As measured, GeI2 (P-6m2) has a volume of 32.94 Å³/atom (diffraction). r2SCAN+D4 predicts that GeI2 (space group No. 148) has a volume per atom of 37.2 Å³/atom.